Calculated properties

BEEF-vdW predicts that Sr2AuCu (P2_1/m) has a density of states within about 0.4 eV of the Fermi level of 0.531 states/eV per atom.
DFT-r2SCAN predicts that a neutral vacancy on the Mg sublattice in Mg2Pt5Cu (I4/mmm) (32-atom supercell) has a density of states within about 0.4 eV of the Fermi level of 0.623 states/eV per atom.
DFT-HSE06 predicts that a Zn atom occupying an Al lattice site in Mo5RuAl2 (P-4m2) (site fraction 1/8) has a density of states within about 0.4 eV of the Fermi level of 0.422 states/eV per atom.
DFT-PBEsol gives Gd substituting for La in La2Ni9Si (Cmmm) (1 in 6) a density of states within about 0.4 eV of the Fermi level of 0.934 states/eV per atom, a spin polarisation near the Fermi level of 0.89 %, a net spin moment of the cell of 6.904 μB and a largest spin moment on one atom of 6.950 μB.
DFT-r2SCAN gives an In atom occupying a Mo lattice site (site 2 of 2) in ZrMo3S8 (P-6m2) (site fraction 1/9) a density of states within about 0.4 eV of the Fermi level of 0.240 states/eV per atom.
r²SCAN+SOC predicts that SrSnS2F (P4/nmm) has a density of states within about 0.4 eV of the Fermi level of 0.168 states/eV per atom.
DFT-r2SCAN predicts that a neutral Si vacancy in ThCr2Si2-type LaCo2Si2 (I4/mmm) (25-atom cell) has a density of states within about 0.4 eV of the Fermi level of 0.669 states/eV per atom.
OFR2 predicts that neutral interstitial H in Ag9Cu3Sn4 (Pm) (32-atom supercell) (remark: doubtful: the k-mesh, or the interpolation on it, may be too coarse) has a density of states within about 0.4 eV of the Fermi level of 0.282 states/eV per atom.
HSE12 predicts that FeB (Cmcm) has a density of states within about 0.4 eV of the Fermi level of 0.243 states/eV per atom, a spin polarisation near the Fermi level of -20.32 % and a largest spin moment on one atom of 2.753 μB. Measurements on FeB (Pnma) find an ordered moment of 1.1 μB (for Fe, 4 K, magnetisation).
DFT-PBEsol predicts that a neutral Ir-on-Zn antisite in SrIrCuZn (R3m) (32-atom supercell) has a density of states within about 0.4 eV of the Fermi level of 0.491 states/eV per atom.
r²SCAN+rVV10 gives a neutral vacancy on the C sublattice in Zr5C2N3 (I4/mmm) (50-atom supercell) a density of states within about 0.4 eV of the Fermi level of 0.253 states/eV per atom.
mBEEF predicts that a neutral Ta vacancy in Ta2RuPt (I4/mmm) (32-atom cell) has a density of states within about 0.4 eV of the Fermi level of 0.696 states/eV per atom.
BEEF-vdW gives a Sc atom occupying a Ru lattice site in B2 TiRu (Pm-3m) (x_Sc = 6.25%) a density of states within about 0.4 eV of the Fermi level of 0.487 states/eV per atom.
optPBE-vdW predicts that a neutral vacancy on the Al sublattice (site 2 of 2) in CaAg6Al6 (C2/m) (26-atom supercell) has a density of states within about 0.4 eV of the Fermi level of 0.315 states/eV per atom.
vdW-DF2 gives CaCu2Ga3 (P6/mmm) a density of states within about 0.4 eV of the Fermi level of 0.278 states/eV per atom.
DFT-PBEsol predicts that diamond-cubic germanium (Fd-3m) has a density of states within about 0.4 eV of the Fermi level of 0.037 states/eV per atom.